Sr2SbI (R-3m, no. 166) by r²SCAN+rVV10 => ΔH_f -1.58 eV atom⁻¹
Ba2PI (R-3m, no. 166) by r²SCAN+rVV10 => shear modulus μ 16.5 GPa, Young's modulus 42 GPa
D8₈ Mn5Si3, double counting: fixed, kelvin: 600 by PBEsol+DMFT at 600 K with a fixed double counting => magnetic-ion character at the poorer band edge in DMFT, set to 0 if gapless or if a wide band determines the gap 0.0 %
Mg2PN3 (Cmc2_1, no. 36) by QSGW with the vertex => QP energy gap at the vertex-corrected QSGW level 6.19 eV, minimum direct band gap from QSGW with vertex corrections 6.93 eV [lab value: optical gap = 5.0 eV (at an unstated temperature, by diffuse reflectance spectroscopy)]